With PBEsol, we obtain for PbZrO2Se [P4/mmm] (at 2.5 GPa) a volume of 18.2 Å³/atom.
Calculations on isoferroplatinum (FePt3) with LDA (remark: not the ground state) yield a density of states within about 0.2 eV of the Fermi level of 1.213 states/eV per atom, a mean Fermi velocity of 3.084 10⁵ m/s, a spin polarisation near the Fermi level of -38.81 % and a largest spin moment on one atom of 3.102 μB. Experimentally, it has an ordered moment of 3.3 μB (Cu3Au type, for Fe, atomically ordered, neutron diffraction).
Calculations on Al3InP4 [P-43m, No. 215] ((001) plane strained biaxially by +1%) with LDA yield a calculated smallest direct gap of 1.509 eV.
Calculations on Pt7Ge2Si2 [P3m1, No. 156] (lattice parameters set to Co7Ge2Si2 values) with LDA yield a density of states within about 0.4 eV of the Fermi level of 0.247 states/eV per atom.
Calculations on WMoO6 [Amm2, No. 38] ((001) plane strained biaxially by +1%) with PBEsol yield an energy relative to the unstrained cell of 2.477 meV/atom and a mean in-plane stress, positive in tension of 2.853 GPa.
Calculations on Sc3NiSi3 [C2/m] (-3% biaxial strain in the (001) plane) with PBEsol yield a density of states within about 0.4 eV of the Fermi level of 0.585 states/eV per atom, an energy relative to the unstrained cell of 24.44 meV/atom and a mean in-plane stress, positive in tension of -8.216 GPa.
With MACE-MPA-0 (machine-learned potential), we obtain for Fe2Co6NiSi3 [I4/mmm] an elastic constant C44 of 142.7 GPa, a Poisson's ratio (Hill average) of 0.359, a longitudinal speed of sound in a polycrystal of 6.550 km/s, a transverse speed of sound in a polycrystal of 3.070 km/s and an elastic Debye temperature of 463.2 K.
Calculations on a two-dimensional crystal of GeSb2Se2Te2 (uniaxial strain of +2% in the sheet plane, transverse to the shortest primitive vector) with LDA (remark: doubtful: the gap is so narrow that the bands may be inverted) yield an electron effective mass of 0.10 m_e.
Calculations on a two-dimensional crystal of TiSe2 (biaxial strain ε_∥ = +3%) with vdW-DF-cx yield a work function of 5.51 eV.
Calculations on LiCo2GaO4 [C2/m, No. 12] (pressurized to 16 GPa) with PBEsol yield a lattice constant a of 10.65 Å, a lattice constant b of 2.816 Å, a lattice constant c of 4.791 Å, a density of 6.688 g/cm³, a mean distance to the nearest neighbour of 1.952 Å and a shortest distance from Ga to its first shell of neighbours of 2.000 Å.
Calculations on Y2Sc3N5 [R-3m] with PET-OMAD-S (machine-learned potential) yield a volume of 12.4 Å³/atom.
Calculations on paraelectric SnPS3 with LAK yield a calculated smallest direct gap of 2.400 eV.
With PBE, we obtain for TaNbO5 [Pm, No. 6] (remark: doubtful) a hole mass (harmonic mean over directions) of 2.268 m_e.
With revPBE, we obtain for ZrTaNbN3 [C2/c, No. 15] (+1% [001] uniaxial strain) a density of states within about 0.4 eV of the Fermi level of 0.347 states/eV per atom.
Calculations on Ti2SiGe [P-6m2, No. 187] with r2SCAN yield a volume of 17.5 Å³/atom.
Calculations on Fe3Si [P6_3/mmc, No. 194] with PBEsol yield a density of states within about 0.2 eV of the Fermi level of 1.152 states/eV per atom, a spin polarisation near the Fermi level of 0.08 % and a largest spin moment on one atom of 1.555 μB. When Fe3Si (Fm-3m) is measured, the ordered moment is 2.2 μB (for Fe).
With SCAN, we obtain for WTiO4 [I-4m2, No. 119] ((001) plane strained biaxially by +1%) a density of states within about 0.2 eV of the Fermi level of 0.356 states/eV per atom.
Calculations on RbKH2 [P4/mmm, No. 123] with r2SCAN yield a density of 2.106 g/cm³, a mean distance to the nearest neighbour of 2.921 Å, a lattice constant a of 4.132 Å, a lattice constant c of 5.848 Å and a mean distance from the K site to its 6 nearest neighbours of 2.922 Å.
With GFN1-xTB (tight binding), we obtain for C2Ge3Si3 [Cm, No. 8] a volume of 16.9 Å³/atom.
Calculations on BaO2 [I41/amd] with PBE yield a volume of 25.4 Å³/atom. As measured, BaO2 (I4/mmm) has a volume of 16.52 Å³/atom (diffraction).
With PBE, we obtain for TiNbN2 [P4/mmm, No. 123] (+1% [100] uniaxial strain) a volume of 10.3 Å³/atom.
Calculations on zinc-blende InP [F-43m, No. 216] with GFN1-xTB (tight binding) (remark: without LO-TO splitting) yield a highest zone-center phonon of 333 cm-1. Experimentally, InP (F-43m) has a highest zone-centre phonon of 306.9 cm⁻¹ (zinc blende (B3), confocal micro-Raman).
With PBE, we obtain for HfGeO4 [Cmmm, No. 65] a lowest optical phonon at the zone centre (negative if imaginary) of 138.1 cm⁻¹, a mean electronic relative permittivity of 4.711 and a long-wavelength refractive index (mean over directions) of 2.171.
With PBEsol, we obtain for V3Mn3Sn2 [Amm2, No. 38] (biaxially strained by +1.6% in the (001) plane, cell otherwise fixed) a mean distance to the nearest neighbour of 2.414 Å, a shortest distance from Mn to its first shell of neighbours of 2.285 Å and a longest distance from Mn to its first shell of neighbours of 2.871 Å.
Calculations on YAgMg [P-62m, No. 189] with AM05 yield a density of states within about 0.2 eV of the Fermi level of 0.977 states/eV per atom.
With PBEsol, we obtain for Ga2GeSiO7 [Cm, No. 8] a calculated band gap of 3.06 eV.
Calculations on RuNb4VN6 [P3m1, No. 156] with r2SCAN yield a density of states within about 0.4 eV of the Fermi level of 0.522 states/eV per atom.
With PET-MAD-S 1.6 (machine-learned potential), we obtain for RbBr2F [P4/mmm, No. 123] a formation energy of -1.59 eV/atom.
Calculations on CdI2-type HfSe2 (applied [11-20]–[0001] shear of +2.25%) with PBE+D3(BJ) yield a mean distance to the nearest neighbour of 2.664 Å, a shortest distance from Hf to its first shell of neighbours of 2.664 Å and a longest distance from Hf to its first shell of neighbours of 2.667 Å.
With PBE, we obtain for Co10NiCu [P3m1, No. 156] (biaxially strained by +1.6% in the (0001) plane, cell otherwise fixed) (remark: doubtful) a magnetic moment of 1.47 μB/atom.
Calculations on NbW2Mo3 [C2/m] with PET-MAD-S 1.6 (machine-learned potential) yield a bulk modulus of 188 GPa.
Calculations on Hf2VRh [I4_1/amd, No. 141] with RPBE (remark: doubtful: it includes the strain energy of another functional's geometry) yield an energy relative to the P4/mmm order with 33% unlike pairs of 5.395 meV/atom.